Simulation summary

[MS2] tetragonal K2ZrCl4Br2 (I4/m) (remark: doubtful: it includes the strain energy of another functional's geometry): formation energy from the elements = -2.00 eV/atom
[r2SCAN meta-GGA] orthorhombic LaCo2Ga5 (Immm), (100) surface plane, 4.0 Å slab: surface energy = 1.34 J/m²
[HSE06 hybrid DFT] orthorhombic Ti3PN (Cmcm), (110) surface plane, 9.1 Å slab: calculated VBM–CBM gap = 0.00 eV
[HSE06 hybrid DFT] monoclinic LiSn2BiSe4 (P2/m), substitutional zinc impurity at the bismuth site, on 1 of 4 sublattice sites (remark: doubtful): energy of substitution = -0.17 eV
[r²SCAN+rVV10] ZrMoS2Te2 (P3m1), neutral S vacancy (next to 3 Zr), 24-atom cell: mean outward displacement of first-shell atoms from the defect site = 0.238 Å, maximum host-atom displacement = 0.433 Å
[r2SCAN meta-GGA] wurtzite zinc(II) sulfide (P63mc): me* = 0.20 m_e [lab value: electron mass 0.28 m_e (experimental value quoted from Madelung's 1992 compilation)]
[rVV10] tetragonal ZnBr2 (zinc dibromide) (P42/nmc): calculated widest band gap in the vicinity of the Fermi level = 2.455 eV, calculated energy gap between occupied and unoccupied states = 2.455 eV
[GGA-PBEsol] cubic Zn4P6N12Se (I-43m), substitutional carbon impurity at the nitrogen site, on 1 of 24 sublattice sites: cell spin magnetic moment = 1 μ_B, maximum spin magnetic moment on a single atom = 0.395 μ_B
[mBEEF] tetragonal Hf4CuS8 (I-4m2), neutral hafnium vacancy, 26 atoms per supercell, pure elements as reference (remark: doubtful: it includes the strain energy of another functional's geometry): formation energy = 5.90 eV
[PET-OMat-S (machine-learned potential)] trigonal Pd3Ni3Ge2Si (P31m), neutral germanium on the nickel site, 27 atoms per supercell, pure elements as reference: formation energy = 2.37 eV
[r²SCAN+rVV10] MoMnGaC (P63mc), N substituting for C, 1 in 8 (remark: doubtful: it includes the strain energy of another functional's geometry): energy of substitution = -0.49 eV
[r2SCAN meta-GGA] Fe7Ga (I4/mmm): DOS within ~0.4 eV of EF = 0.558 states/eV per atom, spin polarization near EF = -41.50 %, maximum spin magnetic moment on a single atom = 2.707 μ_B